At the r2SCAN+rVV10 level, RaSi2O3S2 (Cmc21) shows a cell volume per atom of 21.6 A^3/atom.

According to rev-vdW-DF2, ScTaC (No. 156) has a formation energy from the elements of -0.49 eV per atom.

At the r²SCAN level, CuB9N9I (P-6) shows a formation energy from the elements of -1.25 eV per atom.

At the r²SCAN level, BaV2F7 (No. 15) shows a maximum on-site magnetic moment of 1.86 Bohr magnetons, a net magnetization of 0.43 T, a modulus of the electron spin polarization P(E_F) of 100 % and an energy by which FM order is favored over the best competing order of 3 meV per magnetic atom.

At the r2SCAN+rVV10 level, CsBi2F7 (No. 164) shows a calculated density of 7.14 g/cm^3, an energy relative to competing phases of 84 meV per atom and a cohesive energy of the solid of 3.90 eV per atom.

According to r²SCAN, YOsP (No. 62) has a K_0 of 162 GPa.

According to r²SCAN, UNiGa2 (Cmcm) has an energy by which FM order is favored over the best competing order of -19 meV per magnetic atom.

According to r2SCAN+rVV10, BiAlPoTe4 (No. 82) has a net magnetic moment μ of 0.00 μB per atom.

When Nb3Cl8 (Nb3Cl8 type, P-3m1) is measured, the formation enthalpy is -1610 kJ/mol. According to r2SCAN+rVV10, triniobium octachloride (No. 156) has a formation energy from the elements of -1.65 eV per atom.

According to r2SCAN+U, LiZnCrF6 (No. 149) has a maximum on-site magnetic moment of 2.42 Bohr magnetons, a net magnetization of 0.35 T and an energy by which FM order is favored over the best competing order of 0.0 meV per magnetic atom.

In the lab, Cs2AgTaS4 (Fddd) shows a volume of 32.40 Å³/atom (diffraction). According to r2SCAN+rVV10, Cs2AgTaS4 (F222) has a cell volume per atom of 31.6 A^3/atom.

In experiments on CsFeO2 (Pbca), the ordered moment is 3.9 μB (for Fe, neutron powder diffraction). At the r²SCAN level, CsFeO2 (No. 62) shows a maximum on-site magnetic moment of 3.47 Bohr magnetons, a net magnetization of 0.00 T and an energy by which FM order is favored over the best competing order of -507 meV per magnetic atom.

At the r²SCAN level, Gd3Nb2N6 (I4/mmm) shows a calculated density of 7.99 g/cm^3, a cohesive energy of the solid of 6.37 eV per atom and a density of states at the Fermi level of 0.13 per eV per atom.

At the vdW-DF-cx level, SnSe (P3m1) shows a calculated ΔE (lowest direct gap − fundamental gap, free-standing 1L) of 0.26 eV, an ionisation energy of a free-standing layer of 5.90 eV, a vacuum potential step across an isolated monolayer of 0.76 eV, a calculated bulk-to-monolayer band-gap widening of 2.25 eV and a total magnetic moment per area of an isolated single layer of 0 μB per nm².

At the r²SCAN level, RbVN2 (No. 64) shows a cell volume per atom of 18.6 A^3/atom.

At the r²SCAN level, AgPbO3 (No. 204) shows a formation energy from the elements of -0.60 eV per atom.